Calculations on Ta3Ir3Cu4 (P3m1) with MACE-MPA-0 (machine-learned potential) yield a modulus of rigidity (Hill average) of 53.98 GPa, a VRH-averaged elastic modulus E of 147.4 GPa, an elastic stiffness c11 of 288.9 GPa, an elastic stiffness c12 of 191.2 GPa, an elastic stiffness c13 of 98.87 GPa and an elastic stiffness c33 of 296.5 GPa.
Calculations on PbHg4S3Se2 (Imm2) with DFT (r2SCAN) yield a volume per atom of 29.2 Å3/atom.
With HSE06+D3, we obtain for rhombohedral Bi2Se3 (R-3m) (+1% uniaxial strain along [11-20]) a calculated smallest direct gap of 0.897 eV, an energy relative to the unstrained structure of 0.610 meV atom⁻¹ and a tension-positive uniaxial stress of 0.669 GPa. When unstrained Bi2Se3 (trigonal layered, R-3m) is measured, the band gap is 0.2 eV (optical measurement).
Calculations on Ba2Ag4InSi3 (P-4m2) with DFT (r2SCAN) yield a ΔH$_f$ of -0.21 eV per atom.
Calculations on Rb2PuO2Cl4 (C2/m) with DFT (PBEsol) yield an a of 11.41 Å, a cell length b of 7.437 Å, a c-axis lattice parameter of 5.592 Å, a theoretical density of 4.153 g/cc, an average nearest-neighbour interatomic distance of 2.502 Å and a lattice angle β of the conventional cell of 97.02 deg. Experiment gives it a = 11.383, b = 7.534, c = 5.503 Å (100 K, X-ray diffraction, on the paper's own axes).
Calculations on trigonal Cr$_4$Mn$_2$CAs (P$\bar{3}$m1, #164) with HISS yield a density of states N(E) averaged over approximately E$_F$ ± 0.2 eV of 0.459 states/eV per atom.
Calculations on trigonal ordered Hg$_{0.5}$Zn$_{0.5}$Se$_{0.25}$Te$_{0.75}$ (P3m1, #156) with PET-OMat-S (machine-learned potential) yield a volume per atom of 31.7 Å3/atom.
Calculations on tetragonal BaSb$_4$O$_6$ (P4/mmm, #123) with hybrid DFT (HSE06) yield a calculated E$_{gap}$ of 0.00 eV.